La5Sn3Cl (P63/mcm), Se at the Cl position (Se_Cl), sublattice concentration 1/4
functional: vdW-DF3-opt1
density of states within about 0.4 eV of the Fermi level: 0.807 states/eV per atom

CaWO4 (C2/c), Co at the W position (Co_W), sublattice concentration 1/4
functional: GGA-PBEsol
net spin moment of the cell: 1 μB
largest spin moment on one atom: 0.491 μB

YPdGe2 (P21/m)
functional: r2SCAN meta-GGA
density of states within about 0.4 eV of the Fermi level: 0.322 states/eV per atom

Ba2IrO3 (Immm)
functional: SevenNet-0 (machine-learned potential)
formation energy: -1.90 eV/atom

W6Ni7 (R-3m), (10-11)-oriented surface, 8.0 Å thick film
functional: r2SCAN meta-GGA
density of states within about 0.2 eV of the Fermi level: 1.034 states/eV per atom

MoVS3Se (Cm), 2D sheet, thickness 1 layer
functional: HSE06+D3(BJ)
remark: doubtful: it includes the strain energy of another functional's geometry
formation energy: -0.80 eV/atom

TaMnPt2 (P4/mmm), neutral Pt antisite on the Ta site (Pt_Ta), 32 atoms per supercell
functional: r2SCAN meta-GGA
density of states within about 0.4 eV of the Fermi level: 0.395 states/eV per atom
spin polarisation near the Fermi level: -52.50 %
net spin moment of the cell: 20.43 μB
largest spin moment on one atom: 3.564 μB

Ba3Y4O9 (R3)
functional: r2SCAN meta-GGA
lattice constant a: 6.096 Å
lattice constant c: 25.44 Å
measured: a = 6.11, c = 25.187 Å (293 K, X-ray and neutron powder diffraction)

BaY2O4 (Cmcm), neutral vacancy on the Y sublattice (V_Y), 28 atoms per supercell
functional: r2SCAN meta-GGA
net spin moment of the cell: 3 μB
largest spin moment on one atom: 0.831 μB

MoSSe (R3m), sheet, 2 layers
functional: r2SCAN+D3(BJ)
computed band gap: 0.94 eV
measured: MoSSe (P3m1): optical gap 1.68 eV (film, 1 layer, photoluminescence)

HfWTi2O8 (P-4m2), Nb substituting for W, 1 in 4
functional: MS-B86bl
remark: doubtful: it includes the strain energy of another functional's geometry
substitution energy: -3.15 eV

Ge2Si3C3 (Pm), neutral Si antisite on the Ge site (Si_Ge) (site 2 of 2), 32 atoms per supercell
functional: r2SCAN meta-GGA
density of states within about 0.4 eV of the Fermi level: 0.143 states/eV per atom

ordered In0.6Ga0.4P0.8Sb0.2 (R3m)
functional: HSE06 hybrid DFT
computed band gap: 0.00 eV

SrLa2P (R3m)
functional: HISS
density of states within about 0.2 eV of the Fermi level: 1.153 states/eV per atom
mean Fermi velocity: 2.298 10⁵ m/s

Cs2TlSb (Imm2), (010)-oriented surface, 9.4 Å thick film
functional: HSE06 hybrid DFT
computed band gap: 0.33 eV

HfVSnS6 (Cm), 2D sheet, thickness 1 layer
functional: r2SCAN+D3(BJ)
electron affinity: 6.10 eV